Simulation summary

With GW (G0W0 from PBE), we obtain for cassiterite (tin dioxide) a calculated lowest direct band-gap energy E<sub>dir</sub> of 1.875 eV. When it is measured, the band gap is 3.6 eV (300 K, optical).